Calculated properties

According to the RPA on the volume (on r²SCAN's orbitals), tsumgallite (gallium oxyhydroxide) has an equilibrium volume V0 within the random phase approximation (RPA) of 8.28 Å³/atom. When it is measured, the volume is 8.19 Å³/atom (diffraction).
At the r²SCAN+rVV10 level, rhombohedral HgIn2Te in R-3m, no. 166 shows an incompressibility of 36 GPa.